DFT results

PBE predicts that InB₂N₂Sb (Cm, #8) (3 GPa) (remark: doubtful: the gap is so narrow that the bands may be crossed or inverted) has a calculated minimum direct band gap of 0.523 eV.

GW (G₀W₀@PBE) gives cubic CsO₄Cl (F4̄3m, #216) a calculated minimum direct band gap of 8.540 eV.

PBE0@PBE gives Ge2As2Te5 (P-3m1) a calculated minimum direct band gap of 1.159 eV.

HSE06@PBE predicts that dialuminum tritelluride (Al₂Te₃) (R3, #146) ([11̄00]–[0001] shear strain: +4.5%) has a calculated minimum direct band gap of 1.298 eV. In the lab, unstrained Al2Te3 (hexagonal, P63mc) shows a band gap of 2.2 eV.

HSE06@PBE predicts that zirconium orthogermanate (ZrGeO₄) (P4̄m2, #115) has a calculated minimum direct band gap of 2.536 eV.

r²SCAN gives an ultrathin sheet of SnSb₂Te₄ (+0.8% in-plane biaxial strain) a calculated minimum direct band gap of 0.905 eV.

PBEsol gives MgSc2GeO6 (P21/c) (at 10 GPa) a calculated minimum direct band gap of 4.624 eV.

GW (G₀W₀@PBEsol) gives TiGeO₄ (P4̄m2, #115) a calculated minimum direct band gap of 3.330 eV.

HSE06@PBE gives BCT-zinc monoxide (-2.25% axial strain along [100] at fixed cross-section) a calculated minimum direct band gap of 2.644 eV. When unstrained ZnO (hexagonal, P63mc) is measured, the band gap is 3.3 eV.

mBJ gives ordered Mg₀.₅Zn₀.₅O (P3m1, #156) (+3% biaxial strain parallel to (0001)) a calculated minimum direct band gap of 3.441 eV. Experimentally, Mg0.5Zn0.5O (alloy, P63mc) has a band gap of 4.5 eV (film).

r²SCAN gives Sr₂TiPbO₆ (I4/m, #87) a calculated minimum direct band gap of 1.918 eV.

HSE06 gives Li2P3 (C2/m) (at 1.5 GPa) a calculated minimum direct band gap of 1.468 eV.